Calculated properties

Compound, Space group, Case, lab value, Method, net magnetization [μB per atom]
CsCrSO6, P312, -, -, LDA, 0.11
RbTiBr3, P6_3/mmc, (11-20) plane strained biaxially by -1.6%, -, LDA, 0.24
Zr8FeCoZn2, I4/mmm, -, -, PBEsol, 0.11
Hf2TiIrO8, C2/m, -, -, MGGAC, 0.08
HfWVTe6, P3m1, -, -, rev-vdW-DF2, 0.14
FeCo2Sn, P4/mmm, -0.8% biaxial strain in the (001) plane, "FeCo2Sn (Fm-3m): saturation moment per atom = 1.295 μB (film, 5 K, magnetometry)", r2SCAN, 1.47
Co4Sn, R-3m, -, -, PBEsol+SOC, 1.24
Fe3N2, I4/mmm, FM, -, PBEsol+SOC, 1.41